alpha-SnSe [Pnma], freestanding sheet, N = 3 layers; LAK; conduction band minimum below the vacuum level 3.24 eV [experiment: SnSe (orthorhombic (GeS-type, Pnma)): electron affinity 4.03 eV ((100) face, photoemission plus optical absorption)]
AgSe3 [Im-3m]; DFT-r2SCAN (remark: doubtful); electronic DOS in a window of about ±0.4 eV centered on the Fermi energy 0.459 states/eV per atom
Ti-Nb-Ru-Al compound TiNbRu4Al2 [R-3m], Zn at the Al position (ZnAl), 12.5% Zn substitution; DFT-PBEsol (remark: doubtful); electronic DOS in a window of about ±0.4 eV centered on the Fermi energy 0.519 states/eV per atom
chalcopyrite AgInTe2, (110) slab, 9.0-Å-thick slab; HSE06@PBE; calculated energy band gap 1.80 eV [experiment: bulk AgInTe2 (chalcopyrite, I-42d): band gap 0.96 eV]
titanium tantalum silicide (TiTaSi4) [Amm2], (010) slab, 7.1-Å-thick slab; BLYP; WF 4.04 eV
scandium aluminum nitride (Sc2AlN3) [C2/m]; MACE-MPA-0 (machine-learned potential); arithmetic mean of the Voigt and Reuss shear moduli 144.6 GPa; VRH Young's modulus 354.2 GPa
Pd2GeSi [Pmn21]; DFT-PBEsol; V/N 15.2 Å3/atom
potassium copper antimonide (K5CuSb2) [R-3m], at a (0001) biaxial strain of +1.2%, indices referred to the ordered structure's axes; DFT-PBEsol; lattice parameter along the a axis 5.961 Å; lattice parameter c 27.80 Å